r2SCAN0 gives L12 ScPt3 in Pm-3m a magnetic moment per atom of 0.10 μB/atom.
HSE06, corrected for spin-orbit coupling predicts that vacancy-ordered double perovskite Cs₂SnBr₆ in Fm3̄m has a calculated band gap of 2.60 eV.
BEEF-vdW, with its ensemble's spread predicts that H₄B₂O₄ in P2₁/c has an E_f of -1.32 eV per atom. In experiments on H4B2O4 (phase not stated), the formation enthalpy is -335.6 kcal/mol, or -1.455 eV/atom (single crystal, 298 K, reaction calorimetry).
vdW-DF-cx predicts that mullite-type Bi₂Fe₄O₉ has a calculated band gap of 0.61 eV. In the lab, it shows a band gap of 2.1 eV (approximate value).
DFT-r2SCAN predicts that Y₂C electride in R3̄m has an E_f of -0.42 eV per atom.
AM05 gives Mo₂S₃ in P2₁/m a magnetic moment per atom of 0.00 μB/atom.
r2SCAN-L predicts that full-Heusler Pd₂HfGa has a magnetic moment per atom of 0.00 μB/atom.
SCAN predicts that hexagonal Mn₅Si₃ in P6₃/mcm has a magnetic moment per atom of 1.73 μB/atom.
rev-vdW-DF2 predicts that C14 YOs₂ has a V/N of 17.9 A^3/atom.
DFT-PBE gives NaCl-type KI a calculated band gap of 3.85 eV. When KI (Fm-3m) is measured, the band gap is 6.3 eV (direct).
evGW0 gives double perovskite Cs₂NaBiCl₆ (geometry: r2SCAN-rVV10) a calculated direct band gap of 6.63 eV.
AM05 gives wurtz-stannite AgCd₂GaS₄ a V/N of 23.0 A^3/atom. As measured, it has a volume of 23.30 Å³/atom (293 K, diffraction).
vdW-DF3-opt2 gives zinc-blende CuCl in F-43m a V/N of 19.3 A^3/atom. In the lab, CuCl (F-43m) shows a volume of 19.90 Å³/atom (diffraction).
DFT-r2SCAN gives rock-salt EuO a Eu spin moment of 6.65 μ_B. In experiments on EuO (Fm-3m), the ordered moment is 6.9 μB (rock salt, for Eu).
OFR2 gives Sr₂SnS₃F₂ in Pnma an E_f of -2.25 eV per atom.
DD-r2SCANH with spin-orbit coupling gives KAg₂SbS₄ in I4̄2m (geometry: r2SCAN-rVV10) a calculated band gap of 1.64 eV.
revTPSS predicts that perovskite KCuF3 in I4/mcm has a V/N of 13.6 A^3/atom. Experiment gives KCuF3 (I4/mcm) a volume of 13.49 Å³/atom (diffraction).
r2SCAN+U with independent particles and HSE06's gap predicts that LiFePO4 in Pnma (on the r2SCAN+U structure) has an ε_inf of 2.91.
B3LYP predicts that post-perovskite CaPtO₃ has an E_f of -1.76 eV per atom.
r2SCAN+rVV10 gives wurtzite CdS (remark: the highest polar mode's) a zone-centre transverse optical phonon frequency of 237 1/cm. As measured, CdS (P63mc) has a zone-centre TO phonon of 6.9 THz.
G0W0@PBE predicts that SnP₂S₆ in R3 (geometry: r2SCAN-rVV10) has a calculated band gap of 2.23 eV. Measurements on SnP2S6 (R3) find a band gap of 2.3 eV (layered rhombohedral R3, single crystal, UV-Vis-NIR transmission).
DFT (LDA) gives CsCl-type TlBr a V/N of 28.3 A^3/atom. Experimentally, it has a volume of 31.52 Å³/atom (diffraction).
mTASK predicts that Cu₂ZnSnS₄ in I4̄ (using the r²SCAN-relaxed structure) has a calculated direct band gap of 0.92 eV.
DFT-PBE predicts that AlSb has a V/N of 30.2 A^3/atom. As measured, it has a volume of 28.86 Å³/atom (diffraction).